Simulation summary

We ran PET-OMAD-S (machine-learned potential) on CuMgPt6 in Fm-3m, #225 and found that its cell volume per atom is 14.5 Å^3/atom.

When AlAs4Ga2In in Pmm2, #25 is calculated with PET-OMAD-S (machine-learned potential), the cell volume per atom is 24.1 Å^3/atom.

We ran DFT-r2SCAN on Ag2CdSnTe4 in I-42m and found that its cell volume per atom is 34.0 Å^3/atom.

Experiment gives unstrained OTi6 (P-31m) a volume of 15.43 Å³/atom (diffraction). When OTi6 in P-31m, #162 (+3.6% uniaxial strain along [0001]) is calculated with DFT-PBEsol, the cell volume per atom is 15.1 Å^3/atom.

When AuVS2 (P63/mmc) is measured, the volume is 16.49 Å³/atom (diffraction). We ran SevenNet-l3i5 (machine-learned potential) on AuVS2 in R-3m and found that its cell volume per atom is 17.6 Å^3/atom.

Experimentally, unstrained AgF (Fm-3m) has a volume of 14.89 Å³/atom (diffraction). When AgF in P63/mmc (-2.4% biaxial strain in the (0001) plane) is calculated with DFT-HSE06 (remark: doubtful: it relaxed to a cell whose proportions differ from the given one's by over 8%), the cell volume per atom is 14.9 Å^3/atom.

When Cl6CsInRb2 in R3, #146 is calculated with DFT-r2SCAN, the cell volume per atom is 36.4 Å^3/atom.

When CdO6SeTi in P312, #149 is calculated with MACE-MPA-0 (machine-learned potential), the cell volume per atom is 12.0 Å^3/atom.